First-principles data

At the optB88-vdW level, a MoSn2(0001) slab (P6_222, hexagonal) (9.9 Å film) shows a work function of 4.4 eV.
According to MACE-MPA-0 (machine-learned potential), a Pb-for-Ti substitution in rock-salt titanium nitride (Fm-3m, cubic) (1 in 16) has a substitution energy of 8.3 eV.
According to DFT-PBEsol, the (110) surface of beta1-NiZn (P4/mmm) (9.4 Å film) has a mean distance to the nearest neighbour of 2.449 Å, a distance between the film's outermost nuclei of 7.729 Å and a shortest distance between two atoms of 2.403 Å.
At the DFT-PBE level, MnTe2 (manganese ditelluride) (Fd-3m, cubic) shows an energy of formation of -0.2 eV/atom. Experiment gives MnTe2 (Pa-3) a formation enthalpy of -125 kJ/mol (at 298 K, from electromotive forces at 300–450 K).